Simulation summary

With LDA on rescaled PBEsol geometries, we obtain for the (3 3 -2) face of Mo in Im-3m (unreconstructed, vicinal to (110)) (remark: not checked against measurements) a work function of 4.3 eV.
With DFT (PBEsol), we obtain for Ta(110) with Ir in a quarter of its top layer (remark: the added element's arrangement is assumed) a work function of 4.6 eV.
Experimentally, the (111) surface of Rh (Fm-3m) has a work function of 5.6 eV ((111) face). Calculations on the Rh(111) surface in Fm-3m (15.4 Å slab, relaxed in the 1×1 cell, cut between atomic planes 2.19 Å apart) with DFT (r2SCAN) yield a work function of 5.1 eV.
Calculations on the AlCu(110) surface in C2/m (outer planes as cut: Cu/Al/Cu/Al at depths of 0.0/0.2/0.6/1.0 Å, axes: 12.1 × 4.1 × 6.9 Å) with r2SCAN+rVV10//rev-vdW-DF2 (remark: not checked against measurements) yield a work function of 4.6 eV.